Compound; Space group; expt.; Functional; Result
ordered GaTe0.5Se0.5; No. 160; GaTe0.5Se0.5 (alloy, monoclinic, C2/m): band gap = 1.8 eV (nanostructure, photoluminescence); DFT (LDA); calculated band gap 0.23 eV
H2O (water); No. 141; H2O (ice, P63/mmc): optical gap = 7.4 eV (ultraviolet absorption edge); LAK; calculated smallest direct gap 6.512 eV